Simulation summary

Within DFT (PBEsol), ZrSnS$_{4}$ [Cmmm] is found to have an energy of formation of -0.9 eV per atom.
Within PET-MAD-S 1.6 (machine-learned potential), WN [P6$_{3}$mc] is found to have a shear modulus (Hill average) of 82.46 GPa, a Young's modulus (Hill average) of 223.8 GPa, an elastic constant C11 of 342.9 GPa, an elastic constant C12 of 128.9 GPa, an elastic constant C13 of 261.0 GPa and an elastic constant C33 of 608.9 GPa. Experiment gives WN (phase not stated) a Young's modulus of 390 GPa (single crystal).
MgSnN$_{2}$ [P3m1] was studied in PET-OMat-S (machine-learned potential), where its volume equals 14 Å³ per atom.
Within DFT (LDA), rock-salt GeTe is found to have a volume of 25 Å³ per atom. In experiments on GeTe (Fm-3m), the volume is 26.81 Å³/atom (diffraction).
Ba$_{2}$ZnS$_{3}$ [Pnma] was studied in DFT (PBE), where its mean electron mass equals 0.57 electron masses.
Within DFT (PBEsol), CuMnS$_{2}$ [R$\bar{3}$m] is found to have a volume of 16 Å³ per atom.
Cd3Zn3STe5 [Cm] (-1.5% biaxial strain in the (001) plane) was studied in DFT (LDA), where its mean electron mass equals 0.08 electron masses.
Within DFT (PBEsol), a sheet of VS$_{2}$ (+1.2% in-plane biaxial strain) (remark: doubtful) is found to have a density of states within about 0.2 eV of the Fermi level of 0.749 states/eV per atom and a largest spin moment on one atom of 0.146 μB.
Within SevenNet-l3i5 (machine-learned potential), ZrTa2Si6 [C222] (-2.4% biaxial strain in the (010) plane) is found to have an energy relative to the unstrained cell of 20.70 meV/atom and a mean in-plane stress, positive in tension of -9.322 GPa.
Al$_{4}$P$_{3}$As [Amm2] ((001)-plane biaxial strain: +1%) was studied in GFN1-xTB (tight binding), where its volume equals 22 Å³ per atom.
Within DFT (r2SCAN), AlGa2N3 [Cc] is found to have a volume of 11 Å³ per atom.
Within optB88-vdW, B$_{4}$N$_{3}$P [Cm] ((001)-plane biaxial strain: -0.75%) is found to have a mean electron mass of 0.45 electron masses.
Within DFT (PBEsol), cassiterite (SnO$_{2}$) (uniaxial strain ε = +3% along [001]) (remark: doubtful) is found to have a computed smallest direct gap of 0.674 eV. In experiments on unstrained SnO2 (P42/mnm), the band gap is 3.6 eV (300 K, optical).
In3PAs2 [Imm2] was studied in DFT (LDA), where its shear modulus (Hill average) equals 29.78 GPa, its Young's modulus (Hill average) equals 77.16 GPa, its Poisson's ratio (Hill average) equals 0.296, its Vickers hardness (empirical estimate) equals 4.496 GPa, its longitudinal speed of sound in a polycrystal equals 4.342 km/s and its transverse speed of sound in a polycrystal equals 2.338 km/s.
Within MACE-MPA-0 (machine-learned potential), PtSn$_{4}$ [Ccce] is found to have a volume of 25 Å³ per atom. Measurements on it find a volume of 23.39 Å³/atom (diffraction).
AgAl [P-6m2] (+2% biaxial strain in the (0001) plane) was studied in DFT (PBE), where its computed band gap equals 0.0 eV.